First-principles data

* tetragonal BaTiO3 [P4mm, No. 99]: GW (G0W0@PBE) calculated VBM–CBM gap 3.29 eV; vs experiment: band gap 3.2 eV
* CsGeBr3 [R3m, No. 160], in the unit cell of CsGeCl3: DFT-PBEsol (remark: doubtful) average nearest-neighbour interatomic distance 2.858 Å, average distance from the Br site to its first coordination shell 2.640 Å
* Hf2SSe3, free-standing 2D crystal: PBE0@PBE calculated VBM–CBM gap 2.12 eV
* SnGeO4 [Pmn21, No. 31], +2% equibiaxial strain in (010), other strain components zero: HSE06@PBE calculated VBM–CBM gap 1.78 eV
* Fe5Co3Ni2 [Cmmm], +2% biaxial strain in the (001) plane: DFT-r2SCAN magnetic moment 2.06 μB per atom
* Na2Li2OSe [R3m, No. 160], in the unit cell of Na2Li2OTe: HSE06@PBE calculated VBM–CBM gap 2.30 eV
* Cs2Pb2Cl3I3 [Pmmm, No. 47]: PET-OMAD-S+D3(BJ) (machine-learned potential) formation energy -1.41 eV per atom
* RuNiSi4 [R-3m, No. 166]: RPBE DOS within ~0.2 eV of E_F 0.347 states/eV per atom
* InCrV2O8 [C2/m, No. 12], biaxially strained by -2% in the (001) plane: DFT-PBEsol length of lattice vector a 8.196 Å, unit-cell edge length b 5.508 Å, c lattice constant 6.458 Å, crystallographic density D_x 4.519 g cm⁻³, average nearest-neighbour interatomic distance 1.759 Å, shortest V–X distance (X in the first shell) 1.664 Å
* SrAlGe [P-6m2, No. 187]: DFT-r2SCAN lowest ω_opt(Γ) (< 0 if imaginary) 65.32 1/cm
* GeSSe [P3m1, No. 156]: r2SCAN+rVV10 conduction-band effective mass 0.38 m_e
* Al3AsSb2 [P3m1, No. 156]: PET-OMat-S (machine-learned potential) lowest ω_opt(Γ) (< 0 if imaginary) 45.36 1/cm
* In4P2AsSb [R3m]: PW91 (remark: doubtful: it includes the strain energy of another functional's geometry) formation energy -0.18 eV per atom
* LiCuIn2Se4 [I-4, No. 82], biaxially strained by -3.6% in the (001) plane: DFT-PBE (remark: without LO-TO splitting) maximum zone-center phonon frequency (no LO-TO splitting) 373 1/cm
* Hf2Ag [I4/mmm, No. 139], biaxially strained by +3% in the (001) plane: DFT (LDA) (remark: doubtful: differences from other cells or methods may come from unequal k-meshes, smearings or other settings) lowest ω_opt(Γ) (< 0 if imaginary) 110.6 1/cm
* Zr2NO [R-3m]: SevenNet-l3i5 (machine-learned potential) C44 87.08 GPa
* K4CdNi3F12 [R-3m, No. 166]: DFT-r2SCAN highest spin magnetic moment among all atomic sites 1.750 μ_B
* Ni2AuAg [Pmm2, No. 25]: DFT-PBE DOS within ~0.2 eV of E_F 1.149 states/eV per atom, mean Fermi velocity ⟨v_F⟩ 2.434 10⁵ m/s, spin polarization ratio near the Fermi energy -62.01 %, highest spin magnetic moment among all atomic sites 0.407 μ_B
* SbInSe2Te, free-standing 2D crystal: DFT-PBEsol (remark: doubtful) ionization potential (IP) 5.08 eV
* GeF2 [Pnma], +3% uniaxial strain along [010], other dimensions held: HSE06@PBE calculated minimum direct band gap 5.622 eV
* Pb3Zn3Sb2WO14 [P321, No. 150]: DFT-PBE length of lattice vector a 8.937 Å, c lattice constant 5.313 Å, crystallographic density D_x 6.638 g cm⁻³, average nearest-neighbour interatomic distance 1.976 Å
* LiNiGaCl6 [P-31c, No. 163]: DFT-r2SCAN (remark: not the ground state) harmonic average of the effective mass of holes over crystal directions 2.294 m_e, highest spin magnetic moment among all atomic sites 1.613 μ_B
* MgSnBi2 [R3m]: DFT-r2SCAN formation energy -0.03 eV per atom
* Zr3Ag3Au2 [Pmm2]: DFT-PBEsol formation energy -0.18 eV per atom
* In2AlAsSb2 [C2/m]: DFT-r2SCAN DOS within ~0.4 eV of E_F 0.306 states/eV per atom
* Ge2HfTiO6 [Fm-3m], on the lattice of Sn2HfTiO6: DFT-r2SCAN (remark: doubtful) harmonic average of the effective mass of holes over crystal directions 1.567 m_e
* PtNi2IrGe2Si2 [Pm]: DFT (LDA) calculated VBM–CBM gap 0.00 eV
* macedonite (PbTiO3): rVV10 length of lattice vector a 3.895 Å, crystallographic density D_x 7.445 g cm⁻³, average nearest-neighbour interatomic distance 2.017 Å; vs experiment: a = 3.896, c = 4.144 Å (tetragonal perovskite, 298 K), density 7.9 g/cm³ (single crystal)
* K3Sb2Cl9 [P321, No. 150]: DFT-PBEsol calculated minimum direct band gap 2.574 eV
* Mg2ZnO3 [I4/mmm, No. 139], biaxially strained by -0.75% in the (001) plane: DFT-PBEsol strain perpendicular to the (001) plane 0.606 %
* Tl2SiF6 [Fm-3m, No. 225], biaxially strained by -2% in the (111) plane: HSE06@PBE calculated minimum direct band gap 5.999 eV
* CdZnSe2 [Cm], -0.8% biaxial strain in the (001) plane: DFT-PBEsol length of lattice vector a 15.18 Å, unit-cell edge length b 4.095 Å, c lattice constant 7.229 Å, crystallographic density D_x 5.571 g cm⁻³, average nearest-neighbour interatomic distance 2.488 Å, shortest Se–X distance (X in the first shell) 2.430 Å